First-principles data

| Formula | Space group | Case | Method | Remark | Result | experimental value |
|---|---|---|---|---|---|---|
| SnAgGe | F-43m | in the SnPtGe lattice | LDA | - | electronic DOS in a window of about ±0.2 eV centered on the Fermi energy 0.512 states/eV per atom | - |
| YCu3As2 | P-3m1 | - | PBEsol | - | electronic DOS in a window of about ±0.2 eV centered on the Fermi energy 0.092 states/eV per atom; single-crystal elastic constant C11 214.5 GPa; single-crystal elastic constant C12 88.01 GPa; single-crystal elastic constant C13 66.48 GPa; single-crystal elastic constant C33 164.1 GPa; single-crystal elastic constant C44 22.26 GPa | - |
| Nb | Im-3m | +0.75% strain applied along the [001] axis | r2SCAN | - | electronic DOS in a window of about ±0.2 eV centered on the Fermi energy 1.476 states/eV per atom; mean carrier speed at the Fermi energy 5.759 10⁵ m/s; direction-averaged Drude plasma frequency 9.254 eV; Drude plasma frequency for light polarized in the basal plane 9.281 eV; unscreened plasma frequency along c 9.199 eV; (ρλ)_avg over directions 3.968 10⁻¹⁶ Ω m² | unstrained Nb (Im-3m): plasma energy = 7.21 eV (from infrared Drude fit, optical), product of resistivity and mean free path = 3.7 10⁻¹⁶ Ω m² (the empirical constant of Goodman and Kuhn) |
| YScCTe | P-6m2 | - | PBEsol | - | electronic DOS in a window of about ±0.2 eV centered on the Fermi energy 0.273 states/eV per atom; G_H 58.18 GPa; Young's modulus (Voigt–Reuss–Hill average) 146.2 GPa; single-crystal elastic constant C11 159.8 GPa; single-crystal elastic constant C12 57.27 GPa; single-crystal elastic constant C13 72.07 GPa | - |
| Sc3ZnO | P63/m | - | HISS | - | electronic DOS in a window of about ±0.2 eV centered on the Fermi energy 0.823 states/eV per atom | - |
| BaSrMgIn | F-43m | - | r2SCAN+rVV10 | - | electronic DOS in a window of about ±0.2 eV centered on the Fermi energy 0.777 states/eV per atom; mean carrier speed at the Fermi energy 4.097 10⁵ m/s | - |
| TiFeO3 | Amm2 | - | r2SCAN | doubtful: the run may have ended in a false, metastable or unconverged electronic or spin state | electronic DOS in a window of about ±0.2 eV centered on the Fermi energy 0.378 states/eV per atom; spin polarisation near the Fermi level -95.93 % | - |
| SrRhGa | P4/nmm | (001) plane strained biaxially by +0.75% | LDA | - | electronic DOS in a window of about ±0.2 eV centered on the Fermi energy 0.286 states/eV per atom; energy relative to the unstrained structure 1.113 meV atom⁻¹; ⟨σ_∥⟩ (tension positive) 1.013 GPa | - |
| Zr2CuAl2 | P4/mbm | on the lattice of Zr2AuAl2 | HSE06 | - | electronic DOS in a window of about ±0.2 eV centered on the Fermi energy 0.350 states/eV per atom | - |
| MgCu2Ga | P4/mmm | shear strain of +3.6% between the [100] and [001] directions | HISS | - | electronic DOS in a window of about ±0.2 eV centered on the Fermi energy 0.220 states/eV per atom; mean carrier speed at the Fermi energy 12.33 10⁵ m/s; energy relative to the unstrained structure 3.883 meV atom⁻¹; τ 2.480 GPa | - |
| Au2InZn3 | P-4m2 | on the lattice of Au2InAl3 | optB88-vdW | - | electronic DOS in a window of about ±0.2 eV centered on the Fermi energy 0.355 states/eV per atom | - |
| HfN | P-62m | - | WC | - | electronic DOS in a window of about ±0.2 eV centered on the Fermi energy 0.631 states/eV per atom | - |
| ordered CGe0.5Si3.5 | R3m | - | SOGGA | - | electronic DOS in a window of about ±0.2 eV centered on the Fermi energy 0.141 states/eV per atom | - |
| Pt5Al | P-62m | - | PBEsol | - | electronic DOS in a window of about ±0.2 eV centered on the Fermi energy 0.943 states/eV per atom; G_H 60.71 GPa; Young's modulus (Voigt–Reuss–Hill average) 168.9 GPa; single-crystal elastic constant C11 351.3 GPa; single-crystal elastic constant C12 223.1 GPa; single-crystal elastic constant C13 205.2 GPa | - |
| SrPt3Zn2 | P6/mmm | - | rMS-RPBEl | - | electronic DOS in a window of about ±0.2 eV centered on the Fermi energy 0.354 states/eV per atom | - |
| SrCaRh4Sn4 | Cmmm | uniaxial [001] strain of +3%, laterally clamped | PBEsol | - | electronic DOS in a window of about ±0.2 eV centered on the Fermi energy 0.463 states/eV per atom; energy relative to the unstrained structure 8.925 meV atom⁻¹; σ (uniaxial, tension positive) 3.956 GPa | - |
| SrAuGe3 | I4mm | on the lattice of SrAuSn3 | HSE06 | - | electronic DOS in a window of about ±0.2 eV centered on the Fermi energy 0.353 states/eV per atom | - |
| IrRu2 | Immm | - | r2SCAN | - | electronic DOS in a window of about ±0.2 eV centered on the Fermi energy 0.910 states/eV per atom; mean carrier speed at the Fermi energy 6.011 10⁵ m/s; direction-averaged Drude plasma frequency 9.565 eV; (ρλ)_avg over directions 4.201 10⁻¹⁶ Ω m² | - |
| Fe5Ir | C2/m | - | vdW-DF-C09 | - | electronic DOS in a window of about ±0.2 eV centered on the Fermi energy 0.778 states/eV per atom; spin polarisation near the Fermi level 14.21 %; largest atomic spin magnetic moment 2.592 μB | - |
| CuZr2 | C2/m | external pressure of 5 GPa | optPBE-vdW | - | electronic DOS in a window of about ±0.2 eV centered on the Fermi energy 0.985 states/eV per atom | - |
| SrRuO3 | I4/mcm | (110) plane strained biaxially by -1% | PBEsol | - | electronic DOS in a window of about ±0.2 eV centered on the Fermi energy 0.559 states/eV per atom; spin polarisation near the Fermi level -16.09 %; largest atomic spin magnetic moment 0.890 μB; energy relative to the unstrained structure 3.015 meV atom⁻¹; ⟨σ_∥⟩ (tension positive) -3.724 GPa | unstrained SrRuO3 (perovskite, Pnma): ordered moment = 1.4 μB (for Ru, neutron diffraction) |
| Sc2Ir3Zn | P-3m1 | - | LDA | - | electronic DOS in a window of about ±0.2 eV centered on the Fermi energy 0.310 states/eV per atom | - |
| Mg6Ir2Rh | P-3m1 | - | SCAN | - | electronic DOS in a window of about ±0.2 eV centered on the Fermi energy 0.329 states/eV per atom | - |
| Ti2NbAl2 | Amm2 | - | optB88-vdW | - | electronic DOS in a window of about ±0.2 eV centered on the Fermi energy 0.882 states/eV per atom | - |